Tersoff (force field) run on ZnO in F-43m, -2% uniaxial strain along [001] finished: atomic volume = 12 A^3/atom [measured: unstrained ZnO (P63mc): volume = 11.80 Å³/atom (diffraction)]
LDA run on ScAlN2 in P-4m2, -1% biaxial strain in the (001) plane finished: atomic volume = 12 A^3/atom
PET-MAD-S 1.6+D3(BJ) (machine-learned potential) run on Al4Sb3P in P-43m finished: atomic volume = 27 A^3/atom
MACE-MPA-0 (machine-learned potential) run on Pb2SnS3 in I4/mmm, No. 139 finished: atomic volume = 26 A^3/atom
WC run on lonsdaleite Si finished: atomic volume = 20 A^3/atom [measured: Si (Fd-3m): volume = 20.02 Å³/atom (298 K, diffraction)]
PW91 run on Ru2Pt in P-3m1, No. 164 finished: atomic volume = 14 A^3/atom
LDA run on Cu2HgI4 in P-42m, No. 111 finished: atomic volume = 30 A^3/atom [measured: volume = 32.40 Å³/atom (diffraction)]
PET-OMAD-S (machine-learned potential) run on MgHg2Te3 in P3m1, No. 156 finished: atomic volume = 34 A^3/atom
r²SCAN run on AgCu2Sn in P-6m2, No. 187 finished: atomic volume = 18 A^3/atom
PET-OMat-S (machine-learned potential) run on zinc-blende SiGe, at 2 GPa finished: atomic volume = 21 A^3/atom
LDA run on Zr2ScB6 in R-3m finished: atomic volume = 10 A^3/atom
GGA-PBEsol run on GaInN2 in R3m, No. 160 finished: atomic volume = 13 A^3/atom
MACE-MPA-0 (machine-learned potential) run on β-cristobalite SiO2 in I-42d finished: atomic volume = 16 A^3/atom [measured: SiO2 (P3221): volume = 12.58 Å³/atom (298 K, diffraction)]
PET-OMAD-S (machine-learned potential) run on zinc-blende CdSe in F-43m, No. 216, +1% biaxial strain in the (001) plane finished: atomic volume = 28 A^3/atom [measured: unstrained CdSe (P63mc): volume = 28.05 Å³/atom (diffraction)]
r²SCAN run on LiAuGe in P6_3/mmc, No. 194 finished: atomic volume = 17 A^3/atom
PET-OMAD-S (machine-learned potential) run on γ-TiAl in P4/mmm, No. 123, -2.4% uniaxial strain along [110] finished: atomic volume = 16 A^3/atom
GGA-PBEsol run on K4BeP2 in R-3m, No. 166 finished: atomic volume = 31 A^3/atom [measured: volume = 32.36 Å³/atom (diffraction)]
vdW-DF-C09 run on Pt2Al3 in P-3m1, No. 164, +1.5% biaxial strain in the (0001) plane finished: atomic volume = 17 A^3/atom
GGA-PBEsol run on B1 ZrC finished: atomic volume = 13 A^3/atom [measured: volume = 12.98 Å³/atom (298 K, diffraction)]
GGA-PBEsol run on YAl2Si2 in P-3m1 finished: atomic volume = 20 A^3/atom [measured: volume = 20.06 Å³/atom (diffraction)]
LDA run on BaAu5 in P6/mmm, No. 191 finished: atomic volume = 21 A^3/atom [measured: volume = 21.23 Å³/atom (diffraction)]
GGA-PBEsol run on BN in F-43m finished: atomic volume = 6 A^3/atom [measured: volume = 5.91 Å³/atom (diffraction)]
EAM (force field) run on Al, -1.5% biaxial strain in the (001) plane finished: atomic volume = 16 A^3/atom [measured: unstrained Al (Fm-3m): volume = 16.60 Å³/atom (diffraction)]
PET-OMAD-S (machine-learned potential) run on NiAs-type ScTe finished: atomic volume = 25 A^3/atom
GGA-PBE run on Rh2P in Fm-3m, No. 225 finished: atomic volume = 14 A^3/atom [measured: volume = 13.85 Å³/atom (diffraction)]
r²SCAN run on D022-TiGa3 finished: atomic volume = 15 A^3/atom [measured: volume = 15.67 Å³/atom (diffraction)]
PET-MAD-S 1.6+D3(BJ) (machine-learned potential) run on rhombohedral KNbO3 in R3m, -0.75% biaxial strain in the (0001) plane finished: atomic volume = 13 A^3/atom [measured: unstrained KNbO3 (P4mm): volume = 12.98 Å³/atom (diffraction)]
SevenNet-0 (machine-learned potential) run on TiW2CN2 in P-6m2, No. 187 finished: atomic volume = 10 A^3/atom
revPBE run on SbCuS2 in P3m1, No. 156 finished: atomic volume = 22 A^3/atom [measured: SbCuS2 (Pnma): volume = 20.70 Å³/atom (diffraction)]
r2SCAN+D4 run on InAlP2 in P3m1, No. 156 finished: atomic volume = 23 A^3/atom
PET-OMat-S (machine-learned potential) run on cubic BAs in F-43m, No. 216, at 16 GPa finished: atomic volume = 13 A^3/atom [measured: BAs (F-43m) at ambient pressure: volume = 13.63 Å³/atom (diffraction)]
r²SCAN run on vacancy-ordered double perovskite Cs2PtCl6 finished: atomic volume = 30 A^3/atom [measured: volume = 29.41 Å³/atom (diffraction)]